Computed values

When U₂Cu₄Bi₅ (I4/mmm) is calculated with PET-OMat-S (machine-learned potential) (remark: not the ground state), the volume per atom is 23.5 Å³/atom. When BaZrO₃ (I4/mcm) (strained +4.5% in shear between [100] and [001]) is calculated with DD-r2SCANH, the calculated lowest direct bandgap is 5.433 eV and the 50th-percentile optical transition energy is 10.72 eV. In experiments on unstrained BaZrO3 (cubic perovskite, Pm-3m), the smallest direct gap is 4.86 eV (UV-visible transmittance). When theophrastite (H₂NiO₂) is calculated with hybrid DFT (HSE06), the maximum local spin moment is 1.732 μB. Experiment gives it an ordered moment of 2 μB (beta, brucite type, powder, for Ni, neutron diffraction). When HfZr₃STe₇ (P3m1) (under an applied pressure of 6 GPa) is calculated with DFT (LDA), the calculated electronic band gap is 0.00 eV. We ran rMS-RPBEl on Fe (Fm3̄m) (uniaxial strain ε = +0.5% along [111]) (remark: doubtful) and found that its net magnetic moment μ is 2.67 μB per atom. Measurements on unstrained Fe (Im-3m) find a saturation moment per atom of 2.22 μB (from saturation magnetisation). We ran hybrid DFT (HSE06) on LiAgAl₂Se₄ (I4̄2m) (remark: doubtful) and found that its hole conductivity effective mass (directional harmonic mean) is 0.985 m_e. We ran r2SCAN+rVV10 on MgTiN₂ (P3m1) (remark: doubtful) and found that its hole conductivity effective mass (directional harmonic mean) is 0.520 m_e. We ran DFT (r2SCAN) on MnAl₆Ge₂ (P6̄2m) (in the MnAl₆Si₂ lattice) and found that its elastic tensor component C33 is 154.3 GPa, its elastic tensor component C44 is 67.89 GPa, its polycrystalline Poisson's ratio ν (Hill average) is 0.274, its isotropic aggregate VP is 6.668 km s⁻¹, its isotropic aggregate VS is 3.720 km s⁻¹ and its Debye temperature ΘD from the average sound velocity is 498.8 K. We ran DFT-PBEsol on Ti₃TaAl₂N₂ (P3̄m1) (uniaxial strain ε = -0.5% along [112̄0]) and found that its volume per atom is 13.0 Å³/atom. When Ca5Au4Cd (P4/mmm) is calculated with DFT (r2SCAN), the crystallographic density Dx is 7.511 g/cm³, the mean distance to the closest neighbouring atom is 3.136 Å, the a is 3.654 Å, the unit cell dimension c is 18.23 Å and the ⟨dNN⟩ (Cd site, 14-fold coordination) is 3.462 Å. We ran PET-OMat-S (machine-learned potential) on AgCoCu2Al6 (P3m1) and found that its volume per atom is 15.3 Å³/atom. We ran DFT (LDA) on BaGa2Se4 (Cccm) (+2.25% biaxial strain in the (010) plane, other dimensions held) and found that its hole conductivity effective mass (directional harmonic mean) is 0.564 m_e. We ran r2SCAN+D3(BJ) on C₂I₄O₂Pt₂ (C2/c) (under biaxial strain of -0.75% in the (001) plane) (remark: doubtful) and found that its effective mass of electrons is 1.93 m_e. When Sc2VPO8 (I-4m2) (at 1.5 GPa) is calculated with vdW-DF3-opt2, the calculated electronic band gap is 2.95 eV. When ScV0.5P0.5O4 (alloy, I41/amd) at ambient pressure is measured, the band gap is 3.46 eV (295 K, diffuse reflectance). We ran MACE-MPA-0 (machine-learned potential) on BaAl₂HfO₆ (R32) and found that its volume per atom is 11.2 Å³/atom. When NaAlSTe (I2₁2₁2₁) is calculated with DFT (r2SCAN), the effective mass of electrons is 0.30 m_e. When Ti₂ZrSe₅Te (P3m1) ((0001) plane strained biaxially by +3%, remaining dimensions unchanged) is calculated with r2SCAN+rVV10 (remark: doubtful: the average over energy may be far from the value at the Fermi level itself, and can even change the other way), the density of electronic states g(E) within roughly 0.2 eV on either side of the Fermi level is 0.216 states/eV per atom. When Fe₇Ni (Fm3̄m) is calculated with PBEsol+DMFT (remark: not the ground state), the max. long-lived d moment (PM state) is 1.785 μB, the max. d-shell μ_inst is 2.393 μB and the m*/m_band is 4.202. We ran DFT (r2SCAN) on ordered Ta₃W₀.₅Mo₀.₅ (Fmmm) and found that its a is 6.498 Å, its lattice parameter b is 6.504 Å, its unit cell dimension c is 13.21 Å, its crystallographic density Dx is 16.24 g/cm³ and its mean distance to the closest neighbouring atom is 2.808 Å. When Cs2SnH5F (I4mm) is calculated with DFT (LDA), the effective mass of electrons is 0.52 m_e. We ran hybrid DFT (HSE06) on Ta₂P₃ (C2/m) and found that its density of electronic states g(E) within roughly 0.2 eV on either side of the Fermi level is 0.381 states/eV per atom. We ran hybrid DFT (HSE06) on Nb₄Au₃ (P6/mmm) and found that its B0 is 191 GPa. When Zn2GeO4 (I-42d) is calculated with MACE-MPA-0 (machine-learned potential), the B0 is 114 GPa. As measured, Zn2GeO4 (R-3) has a bulk modulus of 117.8 GPa (powder, 295 K, synchrotron X-ray diffraction in a diamond anvil cell). When C6H2F4O2 (P21/c) (at 0.5 GPa) is calculated with mBEEF (remark: doubtful), the hole conductivity effective mass (directional harmonic mean) is 6.041 m_e.